Calculated properties

Crystal, Symmetry, System, measured, Functional, Remark, Result
Mg-Ti-Ir compound MgTi₃Ir₄, R3̄m, -, -, rMS-RPBEl, -, density of states within about 0.2 eV of the Fermi level 1.173 states/eV per atom
NbMo2Se4Te2, P3m1, -, -, HSE06 hybrid DFT, -, density of states within about 0.2 eV of the Fermi level 0.321 states/eV per atom
W-Mo-Ru-Ni compound WMoRuNi, Pmm2, [010] axis strained uniaxially by +1.6%, -, DFT-LDA, -, density of states within about 0.2 eV of the Fermi level 0.985 states/eV per atom; mean Fermi velocity 3.463 10⁵ m/s
Ru-Co-Cu-Al compound RuCoCuAl, P4mm, -, -, DFT-LDA, -, density of states within about 0.2 eV of the Fermi level 1.240 states/eV per atom; mean Fermi velocity 2.508 10⁵ m/s; spin polarisation near the Fermi level -35.53 %; largest spin moment on one atom 1.009 μB
Sc-Pd-Pb compound Sc₂Pd₂Pb, P4/mbm, -, -, r²SCAN+SOC, doubtful, density of states within about 0.2 eV of the Fermi level 0.481 states/eV per atom
La3SnC2, I4/mmm, -, -, DFT (PBEsol), -, density of states within about 0.2 eV of the Fermi level 0.392 states/eV per atom
Co2Pt3Ni2, I4mm, -, -, SOGGA, -, density of states within about 0.2 eV of the Fermi level 1.183 states/eV per atom; spin polarisation near the Fermi level -62.32 %; largest spin moment on one atom 1.939 μB
Co-Pd compound CoPd₇, Fm3̄m, cell parameters taken from CoFe₇, -, TM, -, density of states within about 0.2 eV of the Fermi level 1.120 states/eV per atom; spin polarisation near the Fermi level -31.46 %; largest spin moment on one atom 2.038 μB
Ru-Cu-Al compound Ru₂CuAl, P2/m, -, -, DFT-LDA, -, density of states within about 0.2 eV of the Fermi level 0.967 states/eV per atom
tantalum germanide (Ta₈Ge), I4/mmm, cell parameters taken from Ta₈Sn, -, HSE06 hybrid DFT, -, density of states within about 0.2 eV of the Fermi level 0.715 states/eV per atom
Nb-Ir-Ga compound NbIr₃Ga₂, P4/mmm, under an applied pressure of 5 GPa, -, r2SCAN meta-GGA, -, density of states within about 0.2 eV of the Fermi level 0.259 states/eV per atom; elastic constant C13 218.3 GPa; elastic constant C33 419.5 GPa; elastic constant C44 138.3 GPa
copper bismuth sulfide (Cu₃BiS₄), I4̄2m, -, -, r2SCAN meta-GGA, -, density of states within about 0.2 eV of the Fermi level 0.606 states/eV per atom
Sr-Pd-Ga compound SrPdGa, P6̄2m, -, -, DFT (PBEsol), -, density of states within about 0.2 eV of the Fermi level 0.543 states/eV per atom; shear modulus (Hill average) 22.47 GPa; Young's modulus (Hill average) 60.30 GPa; elastic constant C11 79.61 GPa; elastic constant C12 48.33 GPa; elastic constant C13 55.20 GPa
Mg-Rh-Al compound Mg₂RhAl₃, R3̄m, under an applied pressure of 20 GPa, -, r2SCAN meta-GGA, -, density of states within about 0.2 eV of the Fermi level 0.274 states/eV per atom
Ta-Mo-Ir-Co compound TaMo₃Ir₂Co₂, Fmm2, -, -, r2SCAN meta-GGA, -, density of states within about 0.2 eV of the Fermi level 0.687 states/eV per atom
ordered Ta₀.₂Nb₀.₈Ru, P2/m, [001] axis strained uniaxially by +0.8%, -, vdW-DF-cx, -, density of states within about 0.2 eV of the Fermi level 0.679 states/eV per atom
Mg4ZrAg5, P4/mmm, +0.5% biaxial strain in the (110) plane, -, r2SCAN meta-GGA, -, "density of states within about 0.2 eV of the Fermi level 0.461 states/eV per atom; energy relative to the unstrained cell 0.389 meV/atom; mean in-plane stress, positive in tension 0.733 GPa"
tin silicide (SnSi₂), I4/mmm, -, -, DFT (PBEsol), -, density of states within about 0.2 eV of the Fermi level 0.463 states/eV per atom; mean Fermi velocity 12.45 10⁵ m/s; energy relative to the Pm structure 168.0 meV/atom
cobalt platinum palladium silicide (CoPtPd₂Si₅), P3m1, [0001] axis strained uniaxially by -3%, -, AM05, -, density of states within about 0.2 eV of the Fermi level 0.415 states/eV per atom
gold indium antimonide (Au₄In₃Sb₃), P3m1, (0001)-plane biaxial strain: -2%, -, DFT (PBEsol), -, "density of states within about 0.2 eV of the Fermi level 0.373 states/eV per atom; energy relative to the unstrained cell 5.993 meV/atom; mean in-plane stress, positive in tension -1.984 GPa"
ScSbSTe2, Cm, -, -, HSE06 hybrid DFT, -, density of states within about 0.2 eV of the Fermi level 0.077 states/eV per atom
niobium tin selenide (NbSn₂Se₆), C2/m, under an applied pressure of 2 GPa, -, DFT-LDA, -, density of states within about 0.2 eV of the Fermi level 0.273 states/eV per atom
molybdenum manganese iridium germanide (MoMnIrGe), F4̄3m, -, -, r2SCAN meta-GGA, doubtful, density of states within about 0.2 eV of the Fermi level 0.313 states/eV per atom; mean Fermi velocity 3.216 10⁵ m/s; spin polarisation near the Fermi level 80.20 %; shear modulus (Hill average) 97.18 GPa; Young's modulus (Hill average) 253.2 GPa; elastic constant C11 317.7 GPa
ordered Mg₀.₂₅Zn₀.₇₅Co, P4/mmm, -, -, r²SCAN+rVV10, -, density of states within about 0.2 eV of the Fermi level 0.713 states/eV per atom; spin polarisation near the Fermi level -59.72 %; largest spin moment on one atom 1.689 μB
HfPdNiAl, P-6m2, -, -, rSCAN, -, density of states within about 0.2 eV of the Fermi level 0.561 states/eV per atom; energy relative to the P-3m1 structure 14.99 meV/atom
Mn3Sn, P63/mmc, -, "ordered moment 3 μB (for Mn, by neutron diffraction)", HISS, -, density of states within about 0.2 eV of the Fermi level 0.390 states/eV per atom; spin polarisation near the Fermi level -36.94 %; largest spin moment on one atom 3.781 μB
ZrCu4Ga, F-43m, -, -, SCAN, -, density of states within about 0.2 eV of the Fermi level 0.581 states/eV per atom
CeCoAs2, P4/nmm, on the lattice of CePdAs2, -, DFT (PBEsol), "doubtful: the average over energy may be far from the value at the Fermi level itself, and can even change the other way", density of states within about 0.2 eV of the Fermi level 1.224 states/eV per atom
palladium platinum silicide (PdPtSi₂), Pmc2₁, -, -, vdW-DF-C09, -, density of states within about 0.2 eV of the Fermi level 0.245 states/eV per atom
gold germanide (AuGe₄), Ccce, -, -, HSE03, "doubtful: the k-mesh, or the interpolation on it, may be too coarse", density of states within about 0.2 eV of the Fermi level 0.375 states/eV per atom
titanium gallium nitride (Ti₂GaN), P6₃/mmc, [0001] axis strained uniaxially by +2.25%, -, r2SCAN meta-GGA, -, "density of states within about 0.2 eV of the Fermi level 0.401 states/eV per atom; energy relative to the unstrained cell 5.043 meV/atom; uniaxial stress, positive in tension 5.589 GPa"
MgAu2Al, Fm-3m, -, -, TM, -, density of states within about 0.2 eV of the Fermi level 0.255 states/eV per atom; mean Fermi velocity 13.19 10⁵ m/s